## erbium monosulfide (Fm-3m, no. 225)
r2SCAN meta-GGA results
energy of formation: -2.22 eV/atom

## Cd(NO3)Br (Pna21)
r²SCAN+rVV10 results
energy of formation: -0.70 eV/atom

## Tb2(AsO4)(PO4) (Pc, no. 7)
r2SCAN meta-GGA results
energy of formation: -2.93 eV/atom

## Pd3Ga (Pm-3m, no. 221)
DFT-LDA results
energy of formation: -0.47 eV/atom

## BaCN2 (R3c)
r²SCAN+rVV10 results
energy of formation: -0.92 eV/atom
experiment: BaCN2 (phase not stated): formation enthalpy = -0.692 eV/atom (298 K)

## AsP (P3m1, no. 156)
r²SCANh results
energy of formation: 0.06 eV/atom

## Ba2PdH4 (I4/mmm, no. 139)
r2SCAN meta-GGA results
energy of formation: -0.52 eV/atom

## MgZnAs4 (F222, no. 22)
HSE06 hybrid DFT results
energy of formation: -0.28 eV/atom

## Ba9Nb2O8(PO4)4 (P-3m1, no. 164)
r2SCAN meta-GGA results
energy of formation: -3.13 eV/atom

## SrPtN (P4/mmm, no. 123)
DFT (PBE) results
energy of formation: -0.67 eV/atom

## thorianite (thorium dioxide)
r2SCAN meta-GGA results
energy of formation: -4.19 eV/atom
experiment: formation enthalpy = -1222 kJ/mol (298 K)

## lutetium phosphate (P6_222, no. 180)
r2SCAN meta-GGA results
energy of formation: -3.19 eV/atom
experiment: LuPO4 (I41/amd): formation enthalpy = -1956 kJ/mol (powder, 298.15 K, oxide-melt solution calorimetry)

## AuTl2As (Cmcm, no. 63)
r2SCAN meta-GGA results
energy of formation: -0.06 eV/atom

## YAu3 (Pmmn)
r2SCAN meta-GGA results
energy of formation: -0.76 eV/atom

## RbK3Nb3SbO12 (Cm)
PBE0 results
energy of formation: -2.33 eV/atom

## KBr2Cl (P2_1/m, no. 11)
r2SCAN meta-GGA results
energy of formation: -1.12 eV/atom

## ZrTaC2 (R-3m, no. 166)
r2SCAN meta-GGA results
energy of formation: -0.90 eV/atom

## MnCu2P2 (P-4m2, no. 115)
r2SCAN meta-GGA results
energy of formation: -0.16 eV/atom

## ThZr(CN2)N2 (P4mm, no. 99)
r2SCAN meta-GGA results
energy of formation: -1.27 eV/atom

## h-BN-type magnesium oxide
HSE06 hybrid DFT results
energy of formation: -2.75 eV/atom
experiment: MgO (fcc, Fm-3m): formation enthalpy = -143.84 kcal/mol, or -3.1188 eV/atom (298 K)

## KTP-type NaTiO(AsO4)
r2SCAN meta-GGA results
energy of formation: -2.29 eV/atom

## lithium trifluoroberyllate (R-3, no. 148)
r²SCAN+rVV10 results
energy of formation: -3.35 eV/atom
experiment: LiBeF3 (phase not stated): formation enthalpy = -1632.6 kJ/mol

## Li2CuIn (F-43m)
r2SCAN meta-GGA results
energy of formation: -0.24 eV/atom

## CaLaIn2 (I4/mmm, no. 139)
DFT (PBE) results
energy of formation: -0.51 eV/atom

## YPaO4 (I41/amd)
r2SCAN meta-GGA results
energy of formation: -4.02 eV/atom

## MnBe2 (P6_3/mmc, no. 194)
r2SCAN meta-GGA results
energy of formation: -0.23 eV/atom

## KP2N3F2 (Pnc2, no. 30)
r2SCAN meta-GGA results
energy of formation: -1.50 eV/atom

## CsNb2HO5 (P41)
r2SCAN meta-GGA results
energy of formation: -2.44 eV/atom

## ZrCuGeAs (P4/nmm)
r2SCAN meta-GGA results
energy of formation: -0.66 eV/atom

## SrTl2 (P6_3/mmc, no. 194)
r2SCAN meta-GGA results
energy of formation: -0.45 eV/atom

## CsLuO2 (R3)
r2SCAN meta-GGA results
energy of formation: -2.79 eV/atom

## LiZnBO3 (C2/c, no. 15)
HSE06 hybrid DFT results
energy of formation: -2.18 eV/atom